rhombohedral Al₂As₃In₃P₂ [R3m], ε_biax = -0.5% in the (0001) plane
functional: B3LYP
theoretical VBM–CBM gap: 1.23 eV

GaAl2N3 [I4/mmm], -0.8% biaxial strain in the (001) plane
functional: LDA
theoretical VBM–CBM gap: 2.46 eV
experimental value: GaAl2N3 (alloy, P63mc): band gap 4.87 eV (film, optical transmittance and reflectance)

zinc-blende aluminum monophosphide
functional: DSH
theoretical VBM–CBM gap: 2.50 eV
experimental value: band gap 2.43 eV (zinc blende, 298 K)

triclinic As₃CuGePb [P1]
functional: r2SCAN+rVV10
theoretical VBM–CBM gap: 0.00 eV

tetragonal beryllium dicarbide (BeC₂) [P4₂/mnm]
functional: r2SCAN+rVV10
theoretical VBM–CBM gap: 1.91 eV

tetragonal CdPbSb₄Sn₂ [I-4], ε_biax = +0.8% in the (001) plane
functional: r2SCAN+rVV10
theoretical VBM–CBM gap: 0.00 eV

rhombohedral BiGeTe₃ [R-3], uniaxially strained by +4.5% along [1-100], zero transverse strain
functional: r²SCAN
theoretical VBM–CBM gap: 0.52 eV

rhombohedral Ga₂O₅Zn₂ [R3m], ε_biax = +3% in the (10-10) plane
functional: AM05
theoretical VBM–CBM gap: 1.02 eV

tetragonal Ag₄BaPd₂ [I4/mmm]
functional: r2SCAN+SOC
theoretical VBM–CBM gap: 0.00 eV

Nb2CrMn [Fm-3m], -1% uniaxial strain along [001]
functional: HISS
theoretical VBM–CBM gap: 0.00 eV

cubic AlRu₂Si [Fm-3m]
functional: HSE06
theoretical VBM–CBM gap: 0.00 eV

gallium(III) antimonide-I, strained +1.5% in shear between [110] and [001]
functional: HSE06
theoretical VBM–CBM gap: 0.71 eV
experimental value: unstrained GaSb (zincblende, F-43m): band gap 0.7 eV (300 K)

orthorhombic AsBe₄Li₄P₃ [Imm2]
functional: HSE06
theoretical VBM–CBM gap: 1.99 eV

orthorhombic LiSnTi₂ [Cmmm]
functional: HSE06
theoretical VBM–CBM gap: 0.00 eV

V2Cu2C [R-3m]
functional: r²SCAN
theoretical VBM–CBM gap: 0.00 eV

monoclinic ScSrTe₄Y [P2/m], ε_biax = +2.4% in the (001) plane
functional: QSGW
theoretical VBM–CBM gap: 1.82 eV

stannite-type CZGeS, (001)-plane biaxial strain: -1.5%, cell clamped out of plane
functional: M05-2X
theoretical VBM–CBM gap: 4.60 eV
experimental value: unstrained Cu2ZnGeS4 (stannite, I-42m): band gap 2.25 eV (300 K, direct)

orthorhombic NbO₆Rb₂Ta [Imm2], lattice fixed to that of K₂TaNbO₆
functional: HISS
theoretical VBM–CBM gap: 4.12 eV

triclinic AgBaO₄ [P-1]
functional: HSE06
theoretical VBM–CBM gap: 2.21 eV

Ba6HfO8 [Fm-3m]
functional: HSEsol
theoretical VBM–CBM gap: 3.76 eV

cubic BrHgIn [F-43m]
functional: B1WC
theoretical VBM–CBM gap: 1.46 eV

LaZnAl2Ge [Fmm2]
functional: HISS
theoretical VBM–CBM gap: 0.00 eV

tetragonal BeCd₄S₅ [I-4]
functional: N12
theoretical VBM–CBM gap: 1.77 eV

AgNCO [Cmcm], +1.6% biaxial strain in the (010) plane
functional: r2SCAN+D4
theoretical VBM–CBM gap: 2.33 eV
experimental value: unstrained AgNCO (Cmcm): optical gap 4.0 eV (optical)